Simulation summary

PbSiCSn (R3m, rhombohedral)
functional: LDA
formation energy: 0.48 eV per atom

YAl3N4 (Cmmm)
functional: MACE-MPA-0+D3(BJ) (machine-learned potential)
atomic volume: 9.9 Å³/atom

CdSnSiGeO7 (P1, triclinic), +2% biaxial strain in the (001) plane, other dimensions held
functional: PBEsol
calculated direct gap E_g,dir: 1.686 eV

ScAlO3 (R3c), +3% biaxial strain in the (0001) plane
functional: PBE
a-axis lattice constant: 5.265 Å
c: 13.05 Å
crystallographic density D_x: 3.814 g/cm^3
average nearest-neighbor distance: 1.963 Å
d_min(Sc–first shell): 2.119 Å
distance from scandium to the furthest atom in its first coordination sphere: 2.232 Å
experiment: unstrained ScAlO3 (perovskite, Pnma): density = 4.28 g/cm³

LaNdH6 (R-3m, rhombohedral), -3% uniaxial strain along [11-20], other dimensions held
functional: PBE
highest spin moment of any atom: 2.922 Bohr magnetons
strain energy: 5.393 meV atom⁻¹
uniaxial stress (tension positive): -5.413 GPa

cubic CaTiO3 (Pm-3m)
functional: HSE06
calculated direct gap E_g,dir: 3.828 eV
experiment: CaTiO3 (orthorhombic perovskite, Pnma): smallest direct gap = 3.5 eV (Gamma-Gamma, approximate)

ε-FeSi (P213)
functional: PET-OMat-S (machine-learned potential)
K_0: 218 GPa
experiment: bulk modulus = 172 GPa (B20, powder, X-ray diffraction in multianvil apparatus)

InSbSe3 (R3m), at 4 GPa
functional: LDA
average DOS within approximately ±0.2 eV of the Fermi level: 0.390 states/eV per atom

RuNiSi2 (Pmn21)
functional: LDA
formation energy: -0.64 eV per atom

ordered Ge2.5Si0.5N4 (I-4, tetragonal), +4.5% shear strain between [100] and [001]
functional: PBE
remark: without LO-TO splitting
top zone-centre optical mode: 855 cm-1

CoNiCu2 (R-3m, rhombohedral)
functional: EAM (force field)
lowest optical-branch frequency at the BZ center (negative for an imaginary mode): 90.26 cm-1

In3Ga3N4Sb2 (Cm, monoclinic)
functional: PBEsol
a-axis lattice constant: 12.76 Å
b: 3.469 Å
c: 10.24 Å
crystallographic density D_x: 6.653 g/cm^3
average nearest-neighbor distance: 2.132 Å
angle β between the conventional lattice vectors a and c: 110.0 deg

B2PN (P-4m2, tetragonal)
functional: r2SCAN
atomic volume: 8.7 Å³/atom

WReS2Se2 (P3m1, trigonal)
functional: PBE
remark: doubtful: it includes the strain energy of another functional's geometry
formation energy: -0.43 eV per atom

ZrTa3Nb4N8 (P3m1), +1% biaxial strain in the (0001) plane
functional: PET-MAD-S 1.6 (machine-learned potential)
atomic volume: 11.0 Å³/atom

hP12-tungsten diboride (P63/mmc, hexagonal)
functional: r2SCAN
a-axis lattice constant: 3.013 Å
c: 13.98 Å
crystallographic density D_x: 12.42 g/cm^3
average nearest-neighbor distance: 1.937 Å
experiment: a = 2.985, c = 13.878 Å (W2B5 type, arc-melted, X-ray powder diffraction); WB2 (hexagonal): density = 12.75 g/cm³